How well do first-principles methods describe Np2Se5 (P42/nmc)?

Lattice constant a: calculated: GGA-PBEsol 5.396 Å | measured: 5.449 Å (100 K, diffraction)
Lattice constant c: calculated: GGA-PBEsol 10.31 Å | measured: 10.643 Å (100 K, diffraction)
Volume: calculated: MACE-MPA-0 (machine-learned potential) 23.23 Å³/atom; r2SCAN+rVV10 23.13 Å³/atom; r2SCAN meta-GGA 23.51 Å³/atom; GGA-PBEsol 21.45 Å³/atom; PET-OMat-S (machine-learned potential) 23.01 Å³/atom | measured: 22.57 Å³/atom (100 K, diffraction)